Computed values

Compound & Symmetry & measured & Method & Remark & Heat of formation [eV per atom] \\
\hline
barium strontium tin sulfide (BaSrSnS4) & I4mm & - & HSE06 & - & -1.4 \\
metacinnabar (HgS) & - & formation enthalpy -46.7 kJ/mol (298.15 K, critically selected value) & MS2 & - & -0.2 \\
intermetallic BaSrPb & P4/nmm & - & SCAN & - & -0.7 \\
titanium ruthenium palladium silicide (TiRuPd2Si5) & P3m1 & - & MS2 & doubtful: it includes the strain energy of another functional's geometry & -0.2 \\
Ca2Al3GaTe8 & C2 & - & PBEsol & doubtful: it relaxed to a cell whose proportions differ from the given one's by over 8% & -0.7 \\
RbCuSe & P63/mmc & - & HSE06 & doubtful: it includes the strain energy of another functional's geometry & -0.8 \\
intermetallic Mn6PtPd & Fm-3m & - & PBEsol & - & 0.0 \\
intermetallic Ba6NiAg & P-31c & - & r²SCAN & - & 0.0 \\